First-principles data

Calculations on potassium fluorotrioxochromate(VI) (Cc, No. 9) with hybrid DFT (HSE06) yield a calculated band gap of 4.18 eV.
Calculations on Na2Ca3Sb4 (P21/c, No. 14) with hybrid DFT (HSE06) yield a calculated band gap of 0.94 eV.
With hybrid DFT (HSE06), we obtain for Bi2SeS2 (Pnma, No. 62) a calculated band gap of 1.78 eV.
With DFT (r2SCAN), we obtain for Th3CdN (Pm-3m, No. 221) a calculated band gap of 0.00 eV.
Calculations on BaIr3ZnAl4 (Cmcm, No. 63) with DFT (PBEsol) yield a calculated band gap of 0.00 eV.
With DD-r2SCANH with spin-orbit coupling, we obtain for tin(II) oxide (Pca21, No. 29) a calculated band gap of 2.67 eV. Experimentally, SnO (P4/nmm) has a band gap of 0.7 eV (indirect, approximate).
Calculations on CsHg2I4Br (I222, No. 23) (no spin) with DFT (r2SCAN) yield a calculated band gap of 2.25 eV.
Calculations on cubic perovskite SrNbO3 with hybrid DFT (HSE06) yield a calculated band gap of 0.00 eV.
With r2SCAN+U, we obtain for FeVSiO5 (C2/c, No. 15) a calculated band gap of 0.77 eV.
With hybrid DFT (HSE06), we obtain for LaThO2N (P3m1, No. 156) a calculated band gap of 3.81 eV.
With r2SCAN+rVV10, we obtain for NaMg3InTe5 (P21, No. 4) a calculated band gap of 2.30 eV.
Calculations on CsLiHg2S3 (Pmm2) with hybrid DFT (HSE06) yield a calculated band gap of 1.83 eV.
Calculations on DyOCl (P4/nmm) with DFT (r2SCAN) (remark: 4f levels left out) yield a calculated band gap of 5.70 eV. In experiments on DyOCl (P4/nmm), the optical gap is 5.72 eV (tetragonal PbFCl-type, powder, diffuse reflectance spectroscopy).
Calculations on Cs3GdI6 (R-3c) with DFT (PBE) yield a calculated band gap of 1.60 eV.
Calculations on Y7ScO12 (I212121, No. 24) with hybrid DFT (HSE06) yield a calculated band gap of 5.69 eV.
With DFT (r2SCAN), we obtain for UAsSe (P4/nmm, No. 129) a calculated band gap of 0.00 eV. In experiments on it, the band gap is 0 eV (PbFCl type, metallic, no gap).